Simulation summary

We ran GW (G0W0 from PBE) on selenium disulphide (SeS2) (C2) and found that its computed minimum direct band gap is 2.396 eV.
When GeSi15 (Amm2) is calculated with GGA-PBE, the computed minimum direct band gap is 0.683 eV.
When Sb2S3 (R-3m) (+1% biaxial strain in the (0001) plane) is calculated with HSE06@PBE, the computed minimum direct band gap is 0.533 eV. As measured, unstrained Sb2S3 (Pnma) has a smallest direct gap of 1.72 eV (single crystal, direct, optical absorption).
When Y2ScInN4 (R-3m) is calculated with DFT-LDA, the computed minimum direct band gap is 1.379 eV.
When Sn3GeTe4 (R3m) (under biaxial strain of +2.4% in the (10-10) plane, other dimensions fixed) is calculated with PBE0, the computed minimum direct band gap is 1.010 eV.
We ran RPBE on KBiHf2O6 (Amm2) and found that its computed minimum direct band gap is 3.510 eV.
We ran GW (G0W0 from PBEsol) on h-BN-type magnesium monoxide and found that its computed minimum direct band gap is 5.679 eV. As measured, MgO (rock-salt, Fm-3m) has a band gap of 7.8 eV (approximate).
We ran HSE06@PBE on Ba2OTe (P3m1) and found that its computed minimum direct band gap is 1.962 eV. As measured, Ba2OTe (P4/nmm) has an optical gap of 3.0 eV (approximate value).
When AlSc2N3 (P-3m1) is calculated with GW (G0W0 from PBEsol), the computed minimum direct band gap is 3.013 eV.
We ran HSE06@PBE on Pb2Bi2Se5 (P-3m1) (+1% equibiaxial strain in (0001)) and found that its computed minimum direct band gap is 0.759 eV.
We ran HSE on InGaSeS (P3m1) (at a pressure of 3 GPa) and found that its computed minimum direct band gap is 1.605 eV.
When NaTlZn2F6 (Pmm2) (at a pressure of 5 GPa) is calculated with HSE06@PBE, the computed minimum direct band gap is 5.615 eV.
We ran HSE06@PBE on MgZn3O4 (Amm2) (uniaxially strained by +2.25% along [001], zero transverse strain) and found that its computed minimum direct band gap is 2.909 eV. In experiments on Mg0.25Zn0.75O (alloy, wurtzite, P63mc), the band gap is 3.8 eV (film, 300 K, optical absorption).
We ran HSE06+D4+SOC on Cd2SeTe (R3m) and found that its computed minimum direct band gap is 0.741 eV.
When tin(II) sulfate (SnSO4) (Pnma) (at a pressure of 3 GPa) is calculated with HSE06@PBE, the computed minimum direct band gap is 5.116 eV.
When Ca6MnN5 (P63/mcm) (magnetic moments reversed on every other (0001) plane) is calculated with GGA-PBE, the computed minimum direct band gap is 0.900 eV.